First-principles data

When monoclinic BiMnTeO6 (C2/c) is calculated with r²SCAN+U, the calculated min. direct gap is 1.03 eV. When monoclinic RbBeP (C2/m) is calculated with HSE06, the calculated min. direct gap is 2.81 eV. When cubic Ba2Ge (Fm-3m) is calculated with HSE06, the calculated min. direct gap is 0.33 eV. We ran HSEsol on tetragonal CsHfO2F (P4/mmm) and found that its calculated min. direct gap is 4.75 eV, its calculated Eg (with SOC) is 4.14 eV, its crystallographic density Dx is 7.99 g cm⁻³ and its E_compound − E_competing phases is 255 meV atom⁻¹. We ran HSE06 on tetragonal ReNCl4 (I4) and found that its calculated min. direct gap is 2.09 eV. We ran HSE06 on orthorhombic Cd3BeS4 (Pmn21) and found that its calculated min. direct gap is 2.79 eV. We ran HSE06 on orthorhombic CuCoSe2Br4 (Fdd2) and found that its calculated min. direct gap is 0.85 eV. We ran PBE on NdCdAsO (P4/nmm) (remark: 4f levels left out) and found that its calculated min. direct gap is 0.93 eV. When trigonal Rb2CeI6 (P-3m1) is calculated with HSE06, the calculated min. direct gap is 1.76 eV. When alpha-BiB3O6 is calculated with HSE06, the calculated min. direct gap is 5.75 eV. When CaAlH4(BH4) (P-42m) is calculated with HSE06, the calculated min. direct gap is 5.80 eV. When chalcopyrite CuInTe2 is calculated with HSEsol, the calculated min. direct gap is 1.05 eV, the calculated Eg (with SOC) is 0.80 eV, the crystallographic density Dx is 6.12 g cm⁻³ and the E_compound − E_competing phases is -66 meV atom⁻¹. When CuInTe2 (I-42d) is measured, the band gap is 0.95 eV and the density is 6.1 g/cm³ (chalcopyrite).